First-principles data

When tetragonal RhAcN (P4₂/mmc) (element: H) is calculated with r2SCAN, the mean binding energy of the H that fills it is 0.34 eV.

When hexagonal Nb₃Ni₃SiB₂ (P6̄2m) is calculated with r2SCAN, the net moment is 0.00 μB/atom.

We ran r2SCAN on Lu3Pt4Al7 (Immm) and found that its density is 9.97 g/cm³, its energy above competing phases is 58 meV/atom, its cohesive energy is 5.39 eV/atom and its states at Fermi level is 0.39 per eV per atom.

When tetragonal Mn₂SbI (P4mm) is calculated with r2SCAN+rVV10, the net moment is 0.00 μB/atom.

We ran r2SCAN+rVV10 on triclinic KCrVO₆ (P1̄) and found that its density is 2.80 g/cm³ and its cohesive energy is 5.14 eV/atom.

We ran r2SCAN on monoclinic double perovskite La₂MgHfO₆ and found that its density is 7.28 g/cm³, its energy above competing phases is -3 meV/atom and its cohesive energy is 6.93 eV/atom.

We ran HSE06 on trigonal CaZn₂P₂ (P3̄m1) and found that its theoretical band gap is 1.52 eV.

When LuMgGaO4 (R3m) is calculated with r2SCAN, the energy of formation is -2.96 eV/atom.

When LiAsSe2 (Cc) is calculated with HSE06, the theoretical band gap is 1.17 eV. As measured, it has a band gap of 1.06 eV (powder).

We ran PBE on rhombohedral Li₁₁Ga₃ (R3m) and found that its net moment is 0.00 μB/atom.

When cubic ReTeS (F4̄3m) is calculated with r2SCAN+rVV10, the shear modulus is 51 GPa and the Young's modulus is 128 GPa.

We ran r2SCAN+rVV10 on rhombohedral KZn₄As₃ (R3̄m) and found that its energy of formation is -0.37 eV/atom.

We ran PBE on tetragonal Cr₂Pd₄Ge (I4/mmm) and found that its energy of formation is -0.19 eV/atom.

We ran r2SCAN on monoclinic Ni₃Sn₄ (C2/m) and found that its net moment is 0.00 μB/atom.

When fergusonite HoTaO₄ (C2/c) is calculated with HSE06 (remark: 4f levels left out), the theoretical least direct gap is 5.91 eV.

When LiTl (Pm-3m) is calculated with r2SCAN, the shear modulus is 17.6 GPa and the Young's modulus is 45 GPa.

When monoclinic Rb₃Au₂I₅ (C2/m) is calculated with PBE, the density is 3.01 g/cm³ and the cohesive energy is 2.41 eV/atom.

When monoclinic Na₂PbTiO₄ (C2) (NSP calculation) is calculated with r2SCAN, the volume is 15.3 Å³/atom.

When orthorhombic KClO₄ (Pnma) is calculated with HSE06, the energy of formation is -0.63 eV/atom. Experimentally, it has a formation enthalpy of -432.8 kJ/mol, or -0.7476 eV/atom (298.15 K, evaluated thermochemical table).

When orthorhombic Mg(OH)₂ (Pmn2₁) is calculated with PBE, the density is 2.42 g/cm³, the energy above competing phases is 56 meV/atom and the cohesive energy is 4.12 eV/atom. As measured, Mg(OH)2 (P-3m1) has a cohesive energy of 4.1579 eV per atom (298 K). As measured, Mg(OH)2 (brucite, P-3m1) has a density of 2.4 g/cm³.

When KVMoO6 (P21) is calculated with PBEsol, the energy of formation is -2.21 eV/atom.

When trigonal KLuP₂S₆ (P312) is calculated with r2SCAN, the density is 2.84 g/cm³, the energy above competing phases is -13 meV/atom and the cohesive energy is 4.06 eV/atom.

When tetragonal Ba₂OSe (P4/nmm) is calculated with r2SCAN+rVV10, the share of O p in the valence edge is 31 %.

When CsScCl3 (P63/mmc) is calculated with r2SCAN, the volume is 29.0 Å³/atom. Experiment gives it a volume of 28.28 Å³/atom (diffraction).

When dolomite CaMg(CO₃)₂ (R3̄) is calculated with HSE06, of the electrons alone, at long wavelengths, the refractive index is 1.604 and the birefringence is 0.163. Experiment gives it a refractive index of 1.6 (dolomite, powder, at 589 nm, average over orientations) and a size of the birefringence of 0.179 (dolomite, at 589 nm).

When SbSeI (P3m1) is calculated with r2SCAN+rVV10, the theoretical least direct gap is 1.42 eV.

When Ga2O (P-3m1) is calculated with r2SCANh, the density is 5.47 g/cm³. In the lab, Ga2O (phase not stated) shows a density of 4.77 g/cm³.

When trigonal Cs₃Pd₃Tl₄ (P3m1) is calculated with r2SCAN, the energy of formation is -0.16 eV/atom.

We ran r2SCAN on monoclinic SrMo₂O₄ (P2₁/m) and found that its volume is 12.5 Å³/atom.

When tetragonal MgZr₂In₅ (I4/mmm) is calculated with r2SCAN, the density is 7.41 g/cm³, the energy above competing phases is 7 meV/atom, the cohesive energy is 3.46 eV/atom and the states at Fermi level is 0.34 per eV per atom.

When tetragonal Lu₂Pd₄ZnSn (P4/mmm) is calculated with PBE, the energy of formation is -0.79 eV/atom.

We ran r2SCAN on orthorhombic Sr₃Mn₃BiP₃ (Fmmm) and found that its energy of formation is -1.01 eV/atom.